r²SCAN predicts that Bi₂CdO₄ (space group P1̄, triclinic) has an average volume per atom of 18 A^3/atom. In the lab, Bi2CdO4 (I41/amd) shows a volume of 17.49 Å³/atom (293 K, diffraction).
r2SCAN+rVV10 gives AgBa₂Br₂O₂ (space group I4/mmm, tetragonal) a total magnetic moment per atom of 0.0 μ_B/atom.
r²SCAN predicts that Mg2GeO4 (space group Fd-3m) has a mass per unit volume of 4.39 g/cm³, a decomposition energy (negative if stable) of -18 meV per atom and a cohesive energy of the solid of 5.23 eV/atom. Measurements on it find a density of 4.389 g/cm³ (spinel, single crystal, 298 K).
r2SCAN+rVV10 predicts that Br₈Hg₃Rb₂ (space group C2/m, monoclinic) has a total magnetic moment per atom of 0.0 μ_B/atom.